crystal & symmetry & case & functional & result & lab value \\
\hline
tetragonal titanium nickel germanide (TiNi$_6$Ge) & P4/mmm & - & r2SCAN meta-GGA & atomic volume 11.2 Å³/atom & - \\
hexagonal cesium chromium telluride (CsCr$_3$Te$_3$) & P6$_3$/m & - & r2SCAN+rVV10 & largest local moment 3.44 μ_B; spontaneous magnetization 0.00 T & - \\
cubic Ce$_2$FeAl$_6$ intermetallic & Fm-3m & - & r2SCAN meta-GGA & crystallographic density D$_x$ 4.77 g/cm^3; energy relative to the most stable decomposition products 37 meV per atom; cohesion energy 4.20 eV/atom; DOS(E$_F$) 0.72 per eV per atom & - \\
rhombohedral potassium lithium beryllium fluoride (K$_3$Li$_2$Be$_6$F$_{17}$) & R-3 & - & HSE06 hybrid DFT & theoretical minimum direct band gap 8.50 eV & - \\
SrLaCrO4 & I4mm & - & r2SCAN+U & formation energy from the elements -3.18 eV/atom & - \\
tetragonal S$_2$Br$_2$ & I-4 & - & r2SCAN+D4 & crystallographic density D$_x$ 2.67 g/cm^3; energy relative to the most stable decomposition products 45 meV per atom & - \\
orthorhombic gadolinium cobalt iridium boride (Gd$_3$Co$_7$Ir$_2$B$_6$) & Cmmm & - & r2SCAN meta-GGA & formation energy from the elements -0.46 eV/atom & - \\
Sc3GeO & Pm-3m & - & DFT (PBE) & atomic volume 16.4 Å³/atom & - \\
hexagonal thallium chloride (TlCl$_3$) & P6$_3$/m & - & DD-RSH-CAM with spin-orbit coupling & theoretical E$_g$ 4.16 eV & - \\
rhombohedral La$_2$CdGeO$_6$ & R-3 & - & HSE06 hybrid DFT & theoretical minimum direct band gap 4.77 eV & - \\
Cs2AgTeBr6 & I4/mmm & - & r2SCAN+rVV10 & crystallographic density D$_x$ 4.61 g/cm^3; energy relative to the most stable decomposition products 64 meV per atom; cohesion energy 2.69 eV/atom; DOS(E$_F$) 0.12 per eV per atom & - \\
cubic magnesium nickel oxide (Mg$_3$NiO$_4$) & Pm-3m & - & HSE06 hybrid DFT & magnetic moment 0.00 μB/atom & - \\
Mo$_6$Co$_7$ mu phase & - & - & DFT (PBE) & largest local moment 1.16 μ_B; spontaneous magnetization 0.14 T; absolute spin polarisation at the Fermi level 12 %; energy change from FM to the most stable non-FM ordering 3 meV per magnetic atom & - \\
triclinic sodium gadolinium chloride (NaGdCl$_4$) & P-1 & - & r2SCAN meta-GGA & crystallographic density D$_x$ 3.47 g/cm^3; energy relative to the most stable decomposition products -5 meV per atom; cohesion energy 4.15 eV/atom & - \\
trigonal calcium magnesium nitride (CaMg$_2$N$_2$) & P-3m1 & - & r2SCAN meta-GGA & crystallographic density D$_x$ 2.97 g/cm^3; energy relative to the most stable decomposition products -48 meV per atom; cohesion energy 4.00 eV/atom & - \\
Tl4CaBr6 & P4/mnc & - & DD-r2SCANH with spin-orbit coupling & theoretical E$_g$ 3.55 eV & - \\
rhombohedral ordered Mg$_{0.5}$Cd$_{0.5}$Te & R3m & - & r2SCAN+rVV10 & atomic volume 34.0 Å³/atom & - \\
orthorhombic Ag2BaGeTe4 & I222 & - & r2SCAN meta-GGA & atomic volume 33.2 Å³/atom & - \\
merwinite (Ca$_3$MgSi$_2$O$_8$) & - & - & DD-r2SCANH & offset of the lowest direct gap above the band gap computed with DD-r²SCANH 0.06 eV & - \\
Ba-122 (BaFe$_2$As$_2$) & - & - & DFT (PBE) & crystallographic density D$_x$ 6.50 g/cm^3; energy relative to the most stable decomposition products -49 meV per atom; cohesion energy 4.11 eV/atom; DOS(E$_F$) 0.29 per eV per atom & - \\
monoclinic Na$_2$Li$_4$Si$_2$O$_7$ & C2 & - & r2SCAN meta-GGA & crystallographic density D$_x$ 2.44 g/cm^3; energy relative to the most stable decomposition products 85 meV per atom; cohesion energy 4.99 eV/atom & - \\
Li3PS4 & I-43m & - & DFT (PBE) & magnetic moment 0.00 μB/atom & - \\
monoclinic strontium indium tantalum oxide (Sr$_2$InTaO$_6$) & P2$_1$/m & - & r2SCAN meta-GGA & atomic volume 13.5 Å³/atom & Sr2InTaO6 (C2/m): volume 13.61 Å³/atom (diffraction) \\
monoclinic W$_3$Se$_2$Br$_{12}$ & C2/m & - & HSE06 hybrid DFT & theoretical E$_g$ 1.23 eV & - \\
HfO2 & P42/nmc & gap: HSE06, wavelength: 589, thickness: 500 & r2SCAN with independent particles and HSE06's gap & ε$_∞$ (IPA) 4.42 & HfO2 (phase not stated): electronic permittivity 4 (refractive index squared) \\
rhombohedral RuNiBiBaO6 & R3 & - & r2SCAN meta-GGA & theoretical minimum direct band gap 1.45 eV & - \\
orthorhombic potassium copper arsenide (K$_2$CuAs) & Cmcm & - & r2SCAN+rVV10 & atomic volume 27.1 Å³/atom & - \\
cubic cesium lead vanadium chloride (Cs$_2$PbVCl$_6$) & Fm-3m & - & DFT (PBE) & crystallographic density D$_x$ 3.92 g/cm^3; energy relative to the most stable decomposition products 48 meV per atom; cohesion energy 3.39 eV/atom & - \\
Ba3HfTi2O9 & P63/mmc & - & r2SCAN meta-GGA & magnetic moment 0.00 μB/atom & - \\
rhombohedral lanthanum nickel manganese oxide (La$_4$NiMn$_3$O$_{12}$) & R-3 & - & r2SCAN+rVV10 & magnetic moment 0.65 μB/atom & - \\
monoclinic lithium gallium molybdenum oxide (Li$_2$GaMoO$_4$) & P2/c & - & r2SCAN+U & largest local moment 1.58 μ_B; spontaneous magnetization 0.00 T; energy change from FM to the most stable non-FM ordering -486 meV per magnetic atom & - \\
hexagonal MgIn intermetallic & P-6m2 & - & r2SCAN meta-GGA & magnetic moment 0.00 μB/atom & - \\